Computed values

r²SCAN predicts that Ti$_3$SiO (Cmcm, No. 63) has a bulk modulus B$_0$ of 182 GPa.
r2SCAN+rVV10 gives Rb2Ca2Si3O9 (Pc) a bulk modulus B$_0$ of 63 GPa.
r2SCAN+U gives Ca$_{16}$GeMo$_{15}$O$_{48}$ (P-1, No. 2) a bulk modulus B$_0$ of 180 GPa.
r²SCAN predicts that Co4Zn (I4/m) has a bulk modulus B$_0$ of 187 GPa.
r²SCAN predicts that CoAsP (P21/c) has a bulk modulus B$_0$ of 158 GPa.
r²SCAN gives LaMg$_2$Ni$_9$ (R-3m, No. 166) a bulk modulus B$_0$ of 140 GPa.
r2SCAN+rVV10 gives Pb$_4$Bi$_2$Te$_7$ (R-3m, No. 166) a bulk modulus B$_0$ of 36 GPa.
r²SCAN gives Zn2GeS4 (I-4) a bulk modulus B$_0$ of 51 GPa.
r²SCAN gives Ba2HoCl7 (P21/c, no. 14) a bulk modulus B$_0$ of 34 GPa.
r²SCAN gives Sm2Cr2C3 (C2/m) a bulk modulus B$_0$ of 145 GPa.
r²SCAN gives IrZn (P-6m2) a bulk modulus B$_0$ of 234 GPa.
r2SCAN+rVV10 predicts that Mn$_3$CoSi$_4$ (R3, No. 146) has a bulk modulus B$_0$ of 192 GPa.
r²SCAN gives Li$_{18}$PdTa$_{17}$O$_{36}$ (P3m1, No. 156) a bulk modulus B$_0$ of 166 GPa.
r2SCAN+rVV10 gives MgGa$_2$SiN$_4$ (Pmn2$_1$, No. 31) a bulk modulus B$_0$ of 196 GPa.
r2SCAN+rVV10 predicts that Th2S3-type Ti$_2$O$_3$ (Pnma, No. 62) has a bulk modulus B$_0$ of 265 GPa. When Ti2O3 (Pnma) is measured, the bulk modulus is 258.3 GPa (powder, synchrotron X-ray diffraction under pressure).
r²SCAN predicts that ZrFe$_3$ (P6$_3$/mmc, No. 194) has a bulk modulus B$_0$ of 148 GPa.
r²SCAN gives Ruddlesden–Popper Li$_2$SrTa$_2$O$_7$ (I4/mmm, No. 139) a bulk modulus B$_0$ of 121 GPa.
r²SCAN gives Ba$_2$ZnGa (P2$_1$/m, No. 11) a bulk modulus B$_0$ of 24 GPa.
r²SCAN gives CaNiF$_5$ (C2/c, No. 15) a bulk modulus B$_0$ of 80 GPa.
r2SCAN+rVV10 predicts that ordered AgCd$_{0.5}$Zn$_{1.5}$GaS$_4$ (P1, No. 1) has a bulk modulus B$_0$ of 74 GPa.
r²SCAN predicts that Sr$_2$Au$_3$Bi (Fmmm, No. 69) has a bulk modulus B$_0$ of 51 GPa.
r2SCAN+rVV10 gives Ba$_2$SrWO$_6$ (C2/m, No. 12) a bulk modulus B$_0$ of 119 GPa.
r2SCAN+rVV10 predicts that PdRu$_{11}$O$_{48}$ (C2, No. 5) has a bulk modulus B$_0$ of 17 GPa.
r²SCAN predicts that TiTa$_3$Nb$_2$ (Cmmm, No. 65) has a bulk modulus B$_0$ of 169 GPa.